First-principles data

HSE06+D3(BJ) run on Pt3ZrTeSe7 (P3m1, No. 156), under 1 GPa finished: electronic density of states near the Fermi level (within about 0.4 eV) = 0.171 states/eV per atom
LDA (VWN) run on Nd2CuO4 (I4/mmm, No. 139) finished: electronic density of states near the Fermi level (within about 0.2 eV) = 2.969 states/eV per atom, spin polarization around the Fermi energy = 97.48 %, maximum atom-resolved spin moment = 2.845 μB; vs experiment: ordered moment = 1.3 μB (for Nd, 0.4 K, neutron diffraction)
rSCAN run on Mn5Co (P-62m, No. 189), applied [0001]–[11-20] shear of +4.5% finished: calculated energy gap = 0.00 eV
r²SCAN run on In5AlGa2PAs7 (Pm, No. 6), -1.5% (100) biaxial strain finished: total energy per atom referenced to zero strain = 4.936 meV/atom, mean biaxial stress (tension positive) = -2.019 GPa
HSE06+D3 run on N (Immm, No. 71) (remark: doubtful: two programs disagree under rev-vdW-DF2) finished: unit-cell parameter a = 3.643 Å, lattice constant c = 5.006 Å
GGA-PBEsol run on Ba2SeH2 (I4/mmm, No. 139), -1.6% axial strain in the [100] direction finished: calculated energy gap = 1.93 eV
GGA-PBEsol run on MgSn3 (Pm-3m) finished: density ρ = 6.349 g/cm^3, avg. NN distance r_NN = 3.277 Å, unit-cell parameter a = 4.634 Å, average distance from the Mg site to its 12 nearest neighbors = 3.277 Å
r2SCAN+D3(BJ) run on YOBr (R-3m) finished: CBM effective mass = 1.22 m_0
PET-OMat-S (machine-learned potential) run on RuCuC5N6O (I4mm, No. 107) finished: average volume per atom = 21.5 Å³ per atom
HSE06+D3 run on SnPtSSe3 (Cm) finished: calculated lowest direct band-gap energy E_dir = 1.891 eV, median energy of optical excitations = 4.540 eV
mBEEF run on TaWNbC3 (P3m1, No. 156) finished: ΔH_f = -0.26 eV/atom
MACE-MPA-0 (machine-learned potential) run on Nb7Ni (I4/mmm) finished: lowest zone-center optical phonon frequency (negative if imaginary) = 96.40 cm-1
GGA-PBEsol run on BaCo6As2 (P4/mmm, No. 123), +1.6% (001) biaxial strain (remark: doubtful) finished: total energy per atom referenced to zero strain = 1.710 meV/atom
GGA-PBEsol run on PtNi (R-3m, No. 166), collinear AFM, moments changing sign from one (10-11) plane to the next finished: total magnetic moment per atom = 0.00 Bohr magnetons per atom; vs experiment: PtNi (disordered, Fm-3m): saturation moment per atom = 0.25 μB (disordered, vibrating sample magnetometer)
mBJ run on NaBiHf2O6 (C2/m, No. 12) finished: direction-averaged hole mass m_h (harmonic mean) = 1.880 m_0
r2SCAN+D3(BJ) run on YAlCl6 (C2, No. 5) finished: ΔH_f = -2.23 eV/atom
LDA run on Pd6Cu2B (Fm-3m, No. 225) finished: reflectance (589 nm) = 64.00 %, index of refraction n for 589 nm light = 2.155, extinction coefficient at 589 nm = 3.741, index of refraction n for 193 nm light = 1.574, extinction coefficient at 193 nm = 1.575
Stillinger-Weber (force field) run on beta-HgS, -0.75% (001) biaxial strain finished: total energy per atom referenced to zero strain = 0.719 meV/atom, mean biaxial stress (tension positive) = -0.614 GPa
r2SCAN+rVV10 run on HfTe2 (P63mc, No. 186), -0.8% (0001) biaxial strain finished: calculated energy gap = 0.00 eV
HSE run on Ba7Y3O2 (Cmmm, No. 65), at the lattice parameters of Ba7In3O2 finished: electronic density of states near the Fermi level (within about 0.4 eV) = 1.138 states/eV per atom
WC run on Nb3Ru5Ni4 (Pmmm), -3% biaxial strain in the (100) plane finished: electronic density of states near the Fermi level (within about 0.4 eV) = 0.844 states/eV per atom
v2-sregTM run on Sc4AgGa2In (R-3m), at 16 GPa finished: electronic density of states near the Fermi level (within about 0.2 eV) = 0.806 states/eV per atom
r2SCAN-L run on MnGeCl4 (C2/m, No. 12) finished: total magnetic moment per atom = 0.83 Bohr magnetons per atom
LDA run on V3Al (P4/mmm, No. 123) finished: electronic density of states near the Fermi level (within about 0.2 eV) = 0.944 states/eV per atom, avg. Fermi velocity v_F = 2.178 10⁵ m/s